Computed values

Within DFT-PBEsol, orthorhombic Al4 Ga1 Sb5 (Imm2) (+1.5% biaxial strain in the (100) plane, other dimensions held) is found to have a theoretical energy band gap of 0.81 eV. In experiments on Al0.8Ga0.2Sb (alloy, F-43m), the band gap is 1.49 eV (300 K, cast ingot, p-type 8.6e17 to 2.8e18 cm-3, optical).
Within PBE+D3(BJ), hexagonal Mo1 Se4 W1 (P$\bar{6}$m2) (+2% biaxial strain in the (0001) plane, other dimensions held) is found to have a theoretical energy band gap of 0.78 eV. Measurements on Mo0.5W0.5Se2 (monolayer, P63/mmc) find an optical gap of 1.63 eV (monolayer, 12 K, photoluminescence).
Zn4S3Se (P3m1) (+1% biaxial strain in the (0001) plane) was studied in PET-OMAD-S (machine-learned potential), where its strain energy equals 1.805 meV per atom and its mean in-plane stress (negative in compression) equals 1.429 GPa.
orthorhombic C2 Gd1 Pd2 (Fddd) was studied in PBE+U, where its ΔE$_f$ equals 0.43 eV per atom.
Within DFT-PBEsol, fluorite HfO$_2$ is found to have a relative total energy (Pca21 phase taken as zero) of 48.02 meV per atom.
hexagonal Ge3 N8 Si3 (P$\bar{6}$) (-2% biaxial strain in the (0001) plane) was studied in DFT-PBEsol, where its a equals 7.677 angstrom, its unit-cell parameter c equals 3.022 angstrom, its density ρ equals 4.459 g/cm³, its mean nearest-neighbor separation equals 1.748 angstrom, its shortest Ge–neighbor distance in the first coordination shell equals 1.808 angstrom and its maximum first-shell bond length around germanium equals 1.835 angstrom.
rhombohedral In2 N5 Sc3 (R$\bar{3}$m) (-1% uniaxial strain along [0001]) was studied in DFT-PBEsol, where its conduction-band effective mass equals 0.37 m_e.
tetragonal Ge2 Hf2 Ni1 Pt1 (P$\bar{4}$m2) was studied in PET-MAD-S 1.6 (machine-learned potential), where its volume equals 17.8 Å³ per atom.
cubic Co1 Cr2 Ga1 (Fm$\bar{3}$m) was studied in RPBE, where its magnetization M equals 1.49 Bohr magnetons per atom.
tetragonal Cu2 F8 Hf1 Mn1 (I$\bar{4}$) was studied in DFT-r2SCAN, where its maximum atom-resolved spin moment equals 4.650 μB.
Within DFT-PBE, monoclinic C1 N2 Nb1 Ta2 (Pm) (-1.5% biaxial strain in the (100) plane) is found to have a volume of 11.6 Å³ per atom.
monoclinic Cl8 Hf1 Sn1 (P2) was studied in DFT (LDA) (remark: doubtful), where its conduction-band effective mass equals 2.83 m_e.
monoclinic Ge1 Si1 (C2/c) (at 2 GPa) was studied in DFT-PBE, where its theoretical energy band gap equals 0.52 eV. Experiment gives Si0.5Ge0.5 (alloy, amorphous) an optical gap of 1.43 eV (film, hydrogenated a-Si,Ge:H, about 50 at.% Ge, magnetron sputtered, Tauc plot).
Within DFT-PBEsol, monoclinic Cd3 S2 Se1 (Cm) (-2.25% biaxial strain in the (100) plane) is found to have a theoretical energy band gap of 0.75 eV.
TaMo5 (Cmmm) (+1% biaxial strain in the (001) plane) was studied in DFT-PBE, where its volume equals 16.4 Å³ per atom.
trigonal Al5 B1 N5 P1 (P3m1) (+1.6% uniaxial strain along [0001]) was studied in PET-OMat-S (machine-learned potential), where its volume equals 11.1 Å³ per atom.